{"formula": "monoclinic PdPtCu2O4", "sg": "#10", "case": "-3% uniaxial strain along [001]", "xc": "WC", "computed bandgap [eV]": 0.0}
{"formula": "tetragonal MnFe2In", "sg": "#123", "xc": "PET-OMat-S (machine-learned potential)", "lowest zone-centre optic mode frequency (negative when imaginary) [cm^-1]": 125.8}
{"formula": "Al2S3", "sg": "I41md", "xc": "MACE-MPA-0 (machine-learned potential)", "V/N [Å³ per atom]": 24}
{"formula": "beta-KrF2", "sg": "P42/mnm", "case": "at 3 GPa", "xc": "mTASK", "computed minimum direct band gap [eV]": 4.557}
{"formula": "monoclinic MnFePdNi", "sg": "#10", "xc": "SevenNet-0 (machine-learned potential)", "remark": "not the ground state", "V/N [Å³ per atom]": 13}
{"formula": "orthorhombic AgSnTlS3", "sg": "#63", "xc": "MS-B86bl", "median optical excitation energy [eV]": 3.426}
{"formula": "BaBiSe2F", "sg": "P4/nmm", "xc": "GGA-PBEsol", "remark": "without LO-TO splitting", "highest optical phonon frequency at Γ [cm^-1]": 292}
{"formula": "Cu8Pb", "sg": "I4/mmm", "xc": "SevenNet-0 (machine-learned potential)", "lowest zone-centre optic mode frequency (negative when imaginary) [cm^-1]": 55.59}
{"formula": "orthorhombic Ba2In2O5 (barium indate)", "sg": "#46", "case": "+2% uniaxial strain along [010], other dimensions held", "xc": "HSE", "computed minimum direct band gap [eV]": 2.152, "measured": "Ba2In2O5 (Ima2): optical gap = 2.94 eV (at an unstated temperature, by diffuse reflectance spectroscopy, on a polycrystal)"}
{"formula": "Co4Al3Ge", "sg": "Pmmm", "case": "-3% uniaxial strain along [001]", "xc": "WC", "V/N [Å³ per atom]": 11}
{"formula": "rhombohedral Ca4P2ClI", "sg": "#166", "xc": "SCAN+rVV10", "remark": "doubtful: it includes the strain energy of another functional's geometry", "ΔHf [eV atom⁻¹]": -1.8}
{"formula": "hexagonal W2MoSe6", "sg": "#187", "case": "at 1 GPa", "xc": "optB88-vdW", "computed bandgap [eV]": 1.0}
{"formula": "trigonal MnCo3Ga2", "sg": "#164", "xc": "OFR2", "net magnetization [μB/atom]": 0.8}
{"formula": "trigonal RbCaSbBr6", "sg": "#163", "xc": "HSE", "ΔHf [eV atom⁻¹]": -1.5}
{"formula": "rhombohedral Zn5HgSSe5", "sg": "#146", "xc": "PET-MAD-S 1.6 (machine-learned potential)", "ΔHf [eV atom⁻¹]": -0.8}
{"formula": "Pb4SnSe3Te2", "sg": "I4mm", "case": "+2% biaxial strain in the (001) plane", "xc": "GGA-PBEsol", "total energy per atom referenced to zero strain [meV atom⁻¹]": 9.468, "mean in-plane stress (negative in compression) [GPa]": 2.409}
{"formula": "rhombohedral Y2ScGaO6", "sg": "#148", "xc": "GW (G₀W₀@HSE06)", "threshold energy for strong absorption (10 per micrometer) [eV]": 7.276, "reflectivity R(λ = 589 nm) [%]": 10.47, "optical constant n at 589 nm": 1.957, "absorption index k at 589 nm": 0.000, "optical constant n at 193 nm": 2.376, "absorption index k at 193 nm": 0.000}
{"formula": "tetragonal Sr2PtCoSi2", "sg": "#115", "case": "+1.6% biaxial strain in the (001) plane", "xc": "r²SCAN", "computed bandgap [eV]": 0.0}
{"formula": "Ga7NP3As3", "sg": "R3m", "xc": "HSE", "computed bandgap [eV]": 0.0}
{"formula": "tetragonal FeCoNi2", "sg": "#139", "xc": "optPBE-vdW", "ΔHf [eV atom⁻¹]": -0.1}
{"formula": "orthorhombic Y3Co", "sg": "#63", "xc": "vdW-DF-C09", "N(E) within ~0.2 eV of EF [states/eV per atom]": 1.387}
{"formula": "monoclinic V2S5 (divanadium pentasulfide)", "sg": "#11", "case": "+0.5% uniaxial strain along [010]", "xc": "r²SCAN+D3(BJ)", "V/N [Å³ per atom]": 20}
{"formula": "trigonal TaHf2S4Se2", "sg": "#156", "xc": "LDA", "remark": "doubtful: it includes the strain energy of another functional's geometry", "ΔHf [eV atom⁻¹]": -1.3}
{"formula": "NiAs-type barium monoxide", "xc": "revM06", "threshold energy for strong absorption (10 per micrometer) [eV]": 6.237, "reflectivity R(λ = 589 nm) [%]": 9.699, "optical constant n at 589 nm": 1.905, "absorption index k at 589 nm": 0.000, "optical constant n at 193 nm": 2.353, "absorption index k at 193 nm": 0.165, "measured": "BaO (rock-salt, Fm-3m): refractive index = 1.98 (at 589 nm)"}